{"compound": "La2PdTe", "space_group": "R-3m", "method": "HSE06", "cell volume per atom [Å³/atom]": 31.3}
{"compound": "Al4Te3SeAt4", "space_group": "P1", "system": "P = 1 GPa", "method": "r2SCAN+D3(BJ)", "cell volume per atom [Å³/atom]": 34.5}
{"compound": "SrAg2PbGe", "space_group": "Imm2", "method": "HISS", "cell volume per atom [Å³/atom]": 24.5}
{"compound": "NaIn2GaCl4", "space_group": "P2/m", "method": "PBEsol", "cell volume per atom [Å³/atom]": 27.3}
{"compound": "In4Al2NSb3As2", "space_group": "Pm", "method": "HSEsol", "cell volume per atom [Å³/atom]": 26.1}
{"compound": "Pb2ZrTiO6 (lead zirconate titanate 50/50)", "space_group": "Cm", "method": "r²SCAN", "cell volume per atom [Å³/atom]": 13.8}
{"compound": "NaCdIrH6", "space_group": "F-43m", "method": "MACE-MPA-0 (machine-learned potential)", "cell volume per atom [Å³/atom]": 9.5}
{"compound": "CsAgCdO2", "space_group": "C2/m", "method": "CAM-B3LYP", "cell volume per atom [Å³/atom]": 21.3}
{"compound": "YSc5AlN7", "space_group": "R3m", "system": "-2% uniaxial deformation along [1-100]", "method": "r2SCANh", "cell volume per atom [Å³/atom]": 11.2}
{"compound": "In3GaAlSb5", "space_group": "R3m", "method": "r²SCAN", "cell volume per atom [Å³/atom]": 32.8}
{"compound": "Zr2Ag3", "space_group": "P4/nmm", "method": "r2SCAN+SOC", "cell volume per atom [Å³/atom]": 19.3}
{"compound": "ordered Ti0.5Zr0.5Ni", "space_group": "Amm2", "method": "vdW-DF-cx", "cell volume per atom [Å³/atom]": 14.9}
{"compound": "Pb3ZnSe2Te2", "space_group": "Amm2", "method": "LDA", "cell volume per atom [Å³/atom]": 28.9}
{"compound": "Rb2LiRhF6", "space_group": "Fm-3m", "method": "B1WC", "cell volume per atom [Å³/atom]": 13.7}
{"compound": "YAlO2S", "space_group": "P4mm", "method": "r²SCAN", "cell volume per atom [Å³/atom]": 14.6}
{"compound": "HgBe2SSe2", "space_group": "P3m1", "method": "Hartree-Fock", "cell volume per atom [Å³/atom]": 20.9}
{"compound": "Sb2OS2 (antimony oxysulfide)", "space_group": "Cmc2_1", "expt.": "Sb2OS2 (P-1): volume = 21.36 Å³/atom (diffraction)", "method": "LDA", "cell volume per atom [Å³/atom]": 20.3}
{"compound": "CsNaMg2SbAs", "space_group": "Imm2", "method": "LDA", "cell volume per atom [Å³/atom]": 29.8}
{"compound": "B2AsN", "space_group": "P-4m2", "system": "+1.5% (001) biaxial strain", "method": "r2SCAN+D3(BJ)-ATM", "cell volume per atom [Å³/atom]": 9.7}
{"compound": "Sc2ZnC", "space_group": "P6_3/mmc", "method": "r²SCAN", "cell volume per atom [Å³/atom]": 17.3}
{"compound": "Gd3Cu2AgO6", "space_group": "C2/m", "method": "PBEsol", "cell volume per atom [Å³/atom]": 16.1}
{"compound": "CdI2-type stannic selenide", "system": "+1.5% uniaxial deformation along [1-100]", "expt.": "unstrained SnSe2 (P-3m1): volume = 25.73 Å³/atom (diffraction)", "method": "rVV10", "cell volume per atom [Å³/atom]": 27.2}
{"compound": "Pb2WO5", "space_group": "C2/c", "method": "HSE06", "cell volume per atom [Å³/atom]": 15.1}
{"compound": "SrBi2HfO6", "space_group": "R3", "system": "at 3 GPa", "method": "r2SCAN+D3(BJ)", "cell volume per atom [Å³/atom]": 14.9}